{"formula": "InCrO₂", "sg": "C2/m", "case": "under biaxial strain of +1.5% in the (010) plane", "xc": "MS-B86bl", "DOS near EF (about ±0.4 eV) [states/eV per atom]": 0.090, "largest local spin magnetic moment μ_spin [μB]": 2.820}
{"formula": "C₂H₉N₄O₄As", "sg": "Cc", "case": "P = 0.5 GPa", "xc": "HSE06+D3(BJ)", "theoretical Eg (direct) [eV]": 6.457}
{"formula": "LuAl₂GaN₄", "sg": "Cmmm", "xc": "DD-r²SCANH", "theoretical Eg (direct) [eV]": 3.869}
{"formula": "Sn₃Zn₂Te₅", "sg": "R3̄m", "xc": "r2SCAN meta-GGA", "formation energy [eV atom⁻¹]": -0.23}
{"formula": "FeIr4Zn2Sn", "sg": "P4/mmm", "xc": "DFT (PBEsol)", "compression modulus [GPa]": 240}
{"formula": "SrLuF₅", "sg": "C2/c", "xc": "BLYP", "hole effective mass mh* harmonically averaged over directions [m₀]": 3.040}
{"formula": "L12 Ni₃Al", "case": "under biaxial strain of +1% in the (001) plane", "xc": "r2SCAN meta-GGA", "DOS near EF (about ±0.2 eV) [states/eV per atom]": 0.591, "mean magnitude of the group velocity on the Fermi surface [10⁵ m/s]": 3.094, "DOS spin polarization near EF [%]": -64.68, "largest local spin magnetic moment μ_spin [μB]": 0.340, "energy difference ΔE with respect to the unstrained lattice [meV/atom]": 1.378, "mean in-plane stress σ∥ (positive = tensile) [GPa]": 2.156, "experiment": "unstrained Ni3Al (cubic Cu3Au type (L1_2), Pm-3m): ordered moment = 0.075 μB (for Ni, magnetisation)"}
{"formula": "C₆H₆BrN", "sg": "P2₁/m", "case": "P = 1.5 GPa", "xc": "MS1", "theoretical Eg (direct) [eV]": 4.071}
{"formula": "SrMnSb₂", "sg": "P4/nmm", "case": "ε_biax = +1.5% in the (001) plane, all other strains zero", "xc": "HSE06 hybrid DFT", "net magnetization [μB/atom]": 0.00}
{"formula": "Nb6CuAsP", "sg": "P-6", "case": "+2.4% biaxial strain in the (0001) plane", "xc": "r²SCAN+SOC", "DOS near EF (about ±0.2 eV) [states/eV per atom]": 0.813, "energy difference ΔE with respect to the unstrained lattice [meV/atom]": 13.49, "mean in-plane stress σ∥ (positive = tensile) [GPa]": 5.595}
{"formula": "stannite-type Cu₂CdGeTe₄", "xc": "HSE06 hybrid DFT", "theoretical Eg (direct) [eV]": 0.748}
{"formula": "RuFeCu₄", "sg": "Pmmm", "xc": "r2SCAN meta-GGA", "DOS near EF (about ±0.2 eV) [states/eV per atom]": 0.732, "DOS spin polarization near EF [%]": -33.54, "largest local spin magnetic moment μ_spin [μB]": 3.005}
{"formula": "PbMgSSe", "sg": "Cm", "xc": "DFT (PBEsol)", "formation energy [eV atom⁻¹]": -0.89}
{"formula": "MnSnGe", "sg": "I4mm", "case": "AFM ↑↑↓↓", "xc": "DFT-LDA", "remark": "doubtful", "energy difference ΔE with respect to the FM-initialised solution [meV per Mn atom]": 43.25}
{"formula": "Co3N", "sg": "P6322", "xc": "SCAN", "DOS near EF (about ±0.2 eV) [states/eV per atom]": 0.856, "DOS spin polarization near EF [%]": -61.65, "largest local spin magnetic moment μ_spin [μB]": 1.282}
{"formula": "K₂Na₂CuPdS₄", "sg": "Cm", "xc": "MACE-MPA-0 (machine-learned potential)", "volume per atom [Å³ per atom]": 22.9}